DFT results

PBEsol gives substitutional Pt on the Ni site (Pt_Ni) (site 3 of 3) in Ni3CoFe4 [Cmmm, No. 65] (8.33% Pt) a DOS near EF (about ±0.4 eV) of 1.055 states/eV per atom, a spin polarization around the Fermi energy of -20.39 %, a total magnetic moment per cell of 53.56 μB and a maximum local spin moment of 2.547 μB.

PBEsol predicts that TaNaN2(11-20) [R-3m, No. 166] (4.7 Å film) has a theoretical electronic band gap of 0.44 eV.

PBE predicts that SrCsICl2 [P4mm, No. 99] has a heat of formation of -2.17 eV per atom.

PET-OMAD-S (machine-learned potential) predicts that Al4AsSb3 [R3m] has a heat of formation of -0.17 eV per atom.

PBE gives the (11-20) surface of PbSi9 [R3m] (5.9 Å film) an ionization energy of 4.13 eV.

r²SCAN gives the (001) surface of CsI [Fm-3m] (15.3 Å film) an ionization energy of 5.70 eV. Experiment gives CsI (Pm-3m) an ionisation energy of 6.45 eV (photoelectric threshold).

PBE predicts that an ultrathin sheet of CoICl has a mean distance to the closest neighbouring atom of 2.455 Å, a geometric thickness (center to center of the outermost atoms) of 3.235 Å, an a of 3.740 Å, a b-axis lattice constant of 6.397 Å, a mean interatomic distance between chlorine and its 3 nearest neighbouring atoms of 2.427 Å and a mean interatomic distance between iodine and its 3 nearest neighbouring atoms of 2.688 Å.

PW91 predicts that HgCdS2(11-20) [P3m1, No. 156] (6.2 Å film) has an ionization energy of 5.96 eV.

HSE06 predicts that ScInO3(1 0 0) [C2/m, No. 12] (11.5 Å film) has a theoretical electronic band gap of 3.61 eV.

MEAM (force field) gives Pd(1 1 1) [Fm-3m, No. 225] (18.2 Å film) a surface energy of 1.43 J/m^2. When Pd (fcc, Fm-3m) is measured, the mean surface energy is 2.1 J/m².

SevenNet-l3i5 (machine-learned potential) predicts that a neutral O vacancy (site 1 of 4) in CsLiH4SO5 [Cm] (24-atom cell, from the pure elements) has an E_f of 3.75 eV.

PBEsol gives CaMnO3 [Pnma] (remark: not the ground state) a heat of formation of -2.40 eV per atom. When it is measured, the formation enthalpy is -1238 kJ/mol (powder).

PBE gives filled skutterudite Fe4LaSb12 a DOS near EF (about ±0.4 eV) of 0.360 states/eV per atom, a spin polarization around the Fermi energy of -41.89 % and a maximum local spin moment of 0.309 μB.

PBEsol predicts that SnHfZn2O6 [R3, No. 146] has an a of 5.278 Å, a c lattice constant of 14.20 Å, a density of 7.617 g/cm3, a mean distance to the closest neighbouring atom of 1.998 Å and a mean interatomic distance between zinc and its 3 nearest neighbouring atoms of 1.985 Å.

PBE gives a neutral Zn vacancy (next to 1 S and 3 Te) in Zn3SSeTe [P3m1] (24-atom cell, from the pure elements) (remark: doubtful) an E_f of 1.86 eV.

PBE gives Ge2N2O(0 1 0) [Cmc2_1, No. 36] (5.8 Å film) an EA of 4.65 eV.